{"formula": "GaAlAg2Se4", "sg": "I-4", "xc": "HSE06@PBE", "calculated band gap [eV]": 1.7}
{"formula": "(110) 3C-AlN surface", "case": "7.7 Å thick layer", "measured": "AlN (F-43m): smallest direct gap 5.93 eV (film, spectroscopic ellipsometry)", "xc": "DFT (PBEsol)", "calculated smallest direct gap [eV]": 2.620}
{"formula": "Sb2SeTe2", "sg": "R3m", "case": "atomically thin sheet, 2-layer", "measured": "bulk Sb2SeTe2 (alloy, R-3m): band gap 0.42 eV (98 K, FTIR)", "xc": "HSEsol", "calculated band gap [eV]": 0.5}
{"formula": "(100) t-ZrO2 surface", "case": "9.0 Å thick layer", "xc": "RPBE", "ionization potential [eV]": 5.1}
{"formula": "(110) PbYPS surface", "sg": "P4/mmm", "case": "11.6 Å thick layer", "xc": "DFT (PBEsol)", "remark": "doubtful: it includes the strain energy of another functional's geometry", "surface energy [J/m2]": 0.5}
{"formula": "Mg4CaZnCl12", "case": "sheet", "xc": "revTPSS", "electron affinity [eV]": 3.0}
{"formula": "cubic perovskite MgKF3", "case": "neutral missing magnesium atom (v_Mg), calculated in a cell of 40 atoms", "xc": "LAK", "calculated widest gap near the Fermi level [eV]": 8.143, "calculated gap between filled and empty levels [eV]": 0.000}
{"formula": "Al2In2As2SbP", "sg": "Pm", "xc": "DFT (PBE)", "volume [Å³/atom]": 27}